Computed values

1. tetragonal YSi2(001)/orthorhombic Sr2Ta2O7(010) stack: r2SCAN+rVV10 shortest film–substrate distance 1.77 Å, dipole potential step across the interface 1.23 eV
2. Fm-3m Yb(110) on F-43m ZnS(110): r2SCAN+rVV10 (remark: this method failed a lab check: work of separation) separation work 2.02 J/m^2
3. epsilon-TaN [P-62m]: r2SCAN bulk modulus K 327 GPa; vs observed: bulk modulus = 288 GPa (powder, synchrotron X-ray diffraction in a diamond anvil cell)
4. P63/mmc Ru(10-11) on Fd-3m C(100): r2SCAN+rVV10 shortest film–substrate distance 1.95 Å, dipole potential step across the interface -0.510 eV
5. tetragonal Ba4As2O(001)/rhombohedral Bi2GeTe4(0001) stack: r2SCAN+rVV10 separation work 0.508 J/m^2, shortest film–substrate distance 3.56 Å, dipole potential step across the interface -1.35 eV
6. MnFe5RhPt [P4mm]: r2SCAN cell volume per atom 13.0 A^3/atom
7. rock salt-structured NbN(001) covered by Pd(001): r2SCAN+rVV10 ideal work of separation (W_sep) 2.94 J/m^2, effective work of adhesion min(W_sep, 2γ_metal) 2.94 J/m^2, contact angle 66.3 °, interlayer distance at the interface 1.99 Å
8. tetragonal ZnF2(101)/chalcopyrite CaGeN2(100) stack, lattice match 2: r2SCAN+rVV10 separation work 2.27 J/m^2, shortest film–substrate distance 1.85 Å, dipole potential step across the interface 0.856 eV